Calculated properties

Compound; Symmetry; Case; Functional; Remark; Result; measured
B27 iron monoboride; -; -; r²SCAN; -; atomisation energy per atom 5.67 eV/atom; -
tetragonal lithium yttrium tetrafluoride; -; -; rVV10; without LO-TO splitting; highest optical phonon frequency at Γ 472 cm⁻¹; highest zone-centre phonon = 447 cm⁻¹ (Raman)
cubic rubidium tetrahydridoborate; F-43m, cubic; -; PBE+D3; -; calculated smallest valence-to-conduction band separation at the same k-point 6.15 eV; -
zinc-blende aluminum monophosphide; F-43m, cubic; -; RPBE; -; bulk modulus B_0 79 GPa; bulk modulus = 95 GPa
antifluorite dipotassium selenide; -; -; r2SCANh; -; V/N 37.7 Å^3/atom; volume = 37.69 Å³/atom (diffraction)
MgFe2O4 (magnesium ferrite); Imma, orthorhombic; -; HSE06; -; "modulus of elasticity in shear (isotropic) 86.2 GPa; isotropic modulus of elasticity E 224 GPa; ν_iso 0.299"; MgFe2O4 (alloy, Fd-3m): shear modulus = 80.1 GPa (ultrasonics at 300 MPa)
C14 zirconium dialuminide; -; -; rev-vdW-DF2; -; V/N 17.6 Å^3/atom; -
LaCuOSe (lanthanum copper oxyselenide); P4/nmm, tetragonal; r²SCAN-relaxed geometry; B3LYP; -; calculated smallest valence-to-conduction band separation at the same k-point 3.15 eV; band gap = 2.8 eV (direct)
dysprosium ferrite orthoferrite; -; -; B3LYP; -; ε(0) 31.2; static permittivity = 24.2 (along b, 2 K, LCR meter at 27 kHz)
NaBrO3 (sodium bromate); P213, cubic; -; HSEsol; -; bulk modulus B_0 31 GPa; bulk modulus = 30.9 GPa (single crystal, 298 K, from single-crystal elastic constants)
NbN (niobium(III) nitride); Fm-3m, cubic; -; AM05; -; "elastic modulus C33 748 GPa; elastic modulus C44 80.9 GPa; elastic modulus C66 80.9 GPa"; C44 = 117 GPa (295 K, neutron scattering)
inverse spinel NiFe2O4; Imma; -; optB88-vdW; -; bulk modulus B_0 179 GPa; NiFe2O4 (spinel, Fd-3m): bulk modulus = 182.3 GPa
K2EuGeSe5; P21/c, monoclinic; -; PBE0; -; E_f -1.16 eV/atom; -
A-type dipraseodymium trioxide; P-3m1, trigonal; -; r2SCAN+D3; 4f levels left out; calculated smallest valence-to-conduction band separation at the same k-point 4.50 eV; -
B1 rubidium chloride; -; -; PBE+D3; of the electrons alone, at long wavelengths; "index of refraction 1.53; birefringence 0.000"; refractive index = 1.4936 (cubic, at 589 nm)
Ti4Ni2O; Fd-3m; -; BLYP; -; length of lattice vector a 11.455 Å; a = 11.3 Å (E9_3)
CsB3O5; P212121; -; vdW-DF2; -; V/N 14.3 Å^3/atom; volume = 13.49 Å³/atom (diffraction)
orthorhombic perovskite sodium magnesium trifluoride; -; -; revTPSS; -; "modulus of elasticity in shear (isotropic) 43.7 GPa; isotropic modulus of elasticity E 108 GPa; ν_iso 0.240; elastic modulus C11 133 GPa; elastic modulus C12 38.5 GPa; elastic modulus C13 47.5 GPa"; shear modulus = 46.7 GPa (single crystal, Brillouin spectroscopy)
TmPt2; Fd-3m, cubic; -; revPBE; -; length of lattice vector a 7.682 Å; a = 7.556 Å (MgCu2 type (C15))
paraelectric antimony sulphoiodide; -; -; GGA-PBEsol; -; V/N 29.0 Å^3/atom; volume = 29.73 Å³/atom (diffraction)
D-type dierbium trisulfide; -; -; rev-vdW-DF2; -; E_f -2.18 eV/atom; -
ferroelectric lithium metatantalate; -; -; RPBE; -; E_f -2.56 eV/atom; formation enthalpy = -1419.2 kJ/mol (hexagonal, 298 K)
CdMoTeO6; P-421m; on the r2SCAN+rVV10 structure; evGW0; -; calculated bandgap 5.26 eV; band gap = 3.59 eV (tetragonal)
chalcopyrite cadmium tin diarsenide; -; -; HSE06+D3; -; bulk modulus B_0 62 GPa; -